First-principles data

[PBE] Li4GeSiSe6 (space group Cm) (remark: doubtful): hole mass (harmonic mean over directions) = 0.551 m_e
[LDA] Ge1 O6 Si2 (space group C2): hole mass (harmonic mean over directions) = 3.234 m_e
[PBEsol] Re2 S1 Se3, sheet (remark: doubtful): work function = 4.2 eV
[PBEsol] hafnium zirconium selenide (HfZrSe4) (space group P21/c): formation energy = -1.2 eV per atom
[SevenNet-0 (machine-learned potential)] Li1 O4 P1 Zn1 (space group Pnma): volume = 11 Å³ per atom; vs observed: Li1 O4 P1 Zn1 (Cc): volume = 12.02 Å³/atom (diffraction)
[r2SCAN] Pb3HfZr2S9 (space group P3m1): formation energy = -1.2 eV per atom
[PBE+D3(BJ)] cadmium tin oxide (CdSn3O4) (space group P4mm): lattice constant a = 3.916 Å, lattice constant c = 9.201 Å, density = 6.267 g/cm³, mean distance to the nearest neighbour = 2.230 Å
[r2SCAN] La2 O1 Se2, sheet: mean in-plane Young's modulus of the sheet = 163.6 N/m